Calculated properties

compound	symmetry	case	lab value	functional	remark	result
tetragonal La4Te7	P-42m	-	-	r2SCAN+rVV10	-	volumetric mass density 6.52 g/cm^3; energy above the convex hull of competing phases 19 meV/atom; cohesive energy 4.87 eV per atom; DOS(E_F) 0.14 per eV per atom
tetragonal zinc manganite	I4_1/amd	-	-	Boltzmann equation in r2SCAN+U	without scattering by spins	κ_L,max/κ_L,min at room temperature from the r²SCAN+U phonon BTE 1.64; lowest directional κ_L at room temperature (r2SCAN+U, phonon BTE) 13.69 W/(m·K); average lattice thermal conductivity at room temperature (r2SCAN+U) 19.51 W/(m·K)
monoclinic Cu2SiSe3	Cc	bands: hse06, direction: fastest, kelvin: 300, field: 20, length: 50, height: 0.75	-	ensemble Monte Carlo (on r2SCAN's valleys corrected by HSE06, with an input set by hand)	with an input chosen by hand, with imaginary phonons left out	peak electron drift velocity 1.70 10⁷ cm/s; field strength at which the electron drift velocity rises to 90% of its maximum 9.5 kV/cm; electron peak-velocity field 15 kV/cm; percentage fall in electron velocity from its maximum on doubling the field 24 %; electron drift velocity at 20 kV/cm 1.589 10⁷ cm/s; mean electron energy ⟨E⟩ (F = 20 kV/cm) 0.289 eV
CoHf2N2	I4/mmm	-	-	r2SCAN meta-GGA	-	maximum local magnetic moment 1.02 μB; μ_0M_s 0.16 T; magnitude of the spin polarisation of the Fermi-level density of states 80 %; magnetic energy difference ΔE = E_other − E_FM (lowest-energy other order) 18 meV per magnetic atom
orthorhombic Al2GeO5	Pnnm	-	-	HSE06 hybrid DFT	-	E_form -2.6 eV per atom
mullite-type Bi2Ga4O9	-	gap: own, wavelength: 580, thickness: 500	refractive index 2.089 (at 580 nm, least principal value, prism method)	r2SCAN with independent particles and r2SCANh's gap, at long wavelengths	-	static refractive index in the independent-particle approximation 2.023; static birefringence Δn (IPA) 0.029
(101)-oriented tetragonal indium monosulfide surface	I4/mmm	-	-	r2SCAN meta-GGA	-	E_surf 0.3 J/m2
KSrLaWO6	P42/nnm	-	-	HSE06 hybrid DFT	-	theoretical direct band gap 4.03 eV
tetragonal Ti6TaRh5	P4/mmm	-	-	Meep, on r2SCAN	-	wire-grid polarizer extinction ratio at 248 nm 29.7 dB; transmission of the wire grid at 248 nm 55 %
Ti3GaC4	Pm-3m	wavelength: 532, thickness: 10	-	PBEsol, from the optical spectrum	-	free-carrier plasma frequency ω_p 4.96 eV
(001)-oriented monoclinic In6Se7 surface	P2_1/m	-	-	r2SCAN+rVV10	-	E_surf 0.3 J/m2
monoclinic GeSiSe3	C2/m	-	-	r2SCAN+rVV10	-	E_form -0.3 eV per atom
telluronevskite (Bi3TeSe2)	P-3m1	-	-	r2SCAN+D4	-	modulus of rigidity 17 GPa; E 44 GPa
Ba6ZrO8	Fm-3m	(511) surface	-	r2SCAN meta-GGA	-	E_surf 0.6 J/m2
BiSb7Te12	C2/m	-	-	r2SCAN+rVV10 with the gap of HSE06, with independent particles	-	film k at 248 nm 2.02; optical constant n of the film at a wavelength of 248 nm 0.69
monoclinic AgZn2GaSe4	Cm	-	-	G0W0 with spin-orbit coupling	-	theoretical bandgap energy 1.1 eV
LiBeAs	P4/nmm	temperature: 300	-	HSE06 hybrid DFT	-	phonon thermal conductivity along c at room temperature from Boltzmann transport calculations with the HSE06 hybrid functional 5.11 W/(m·K)
Mg3GaN	Pm-3m	-	-	HSE06 hybrid DFT	-	theoretical bandgap energy 0.0 eV
orthorhombic Mg2InPN4	Pmn2_1	-	-	r2SCAN meta-GGA	-	volume per atom 12 Å3/atom
orthorhombic Ti3Re	Immm	-	-	r2SCAN meta-GGA	-	magnetic moment per atom 0.0 μB/atom
hexagonal PtTi3N2	P6_3/mmc	-	-	r2SCAN+DMFT at 600 K with no U on the anions	-	optical spectral weight ratio SW_DMFT/SW_band (0.5 eV cutoff) 94 %; T_vis of a 10 nm film from DMFT 27 %; solar absorptivity of the planar metal surface from dynamical mean-field theory 38 %; DMFT absorption coefficient at 633 nm 68.5 per μm; R(633 nm) from DMFT 58 %; theoretical paramagnetic-state gap in the dynamical mean-field theory calculation of optical properties 0.0 eV
(0001)-oriented trigonal NaSbTeO6 surface	P-31c	-	-	r2SCAN meta-GGA	-	E_surf 0.3 J/m2
monoclinic SrWN3	C2/m	-	-	r2SCAN meta-GGA	-	volume per atom 15 Å3/atom
orthorhombic In3PTe3	Pmn2_1	-	-	TASK	-	theoretical difference between the minimum direct gap and the fundamental gap with the TASK functional 0.00 eV
tetragonal La2InSb4	P-4m2	-	-	DFT (PBEsol)	-	magnetic moment per atom 0.0 μB/atom
orthorhombic Gd2(CN2)NBr	Cmmm	-	-	Meep, on r2SCAN with the gap of HSE06	-	wire-grid polarizer extinction ratio at 248 nm 18.0 dB; transmission of the wire grid at 248 nm 55 %
rhombohedral Ca4TeSe3	R3m	temperature: 300, grain: 20	-	Boltzmann equation in PET-MAD, on a structure that the potential relaxed and DFT didn't	-	average phonon thermal conductivity at room temperature from Boltzmann transport with an ML potential 3.73 W/(m·K); κ_ph at room temperature along the most thermally conductive direction, from the BTE using a machine learning potential (MLP) 4.58 W/(m·K); κ_L along the lowest-κ direction at room temperature (MLIP, BTE) 2.02 W/(m·K); lattice thermal conductivity anisotropy ratio κ_max/κ_min at room temperature (BTE, machine-learned potential) 2.26; isotopically pure mean κ_L at room temperature (MLIP, BTE) 3.82 W/(m·K); MLIP-BTE average phonon linewidth normalized by frequency at room temperature 1.35 %
(010)-oriented monoclinic Ag2GeS3 surface	Cc	-	-	r2SCAN meta-GGA	-	E_surf 0.4 J/m2
Ca4Bi2O9	P-3c1	-	-	r2SCAN+rVV10	-	theoretical direct band gap 2.18 eV
tetragonal LaNbSi	P4/nmm	-	-	r2SCAN, from the optical spectrum	-	free-carrier plasma frequency ω_p 2.90 eV
monoclinic Fe6Ga2Al	C2/m	-	-	r2SCAN+DMFT at 600 K with a fixed double counting, paramagnetic, from the conductivity under 0.5 eV	-	DMFT plasma frequency from the optical conductivity below 0.5 eV 4.00 eV
trigonal CaAl2Ge2	P-3m1	-	-	r2SCAN meta-GGA	-	bulk modulus 64 GPa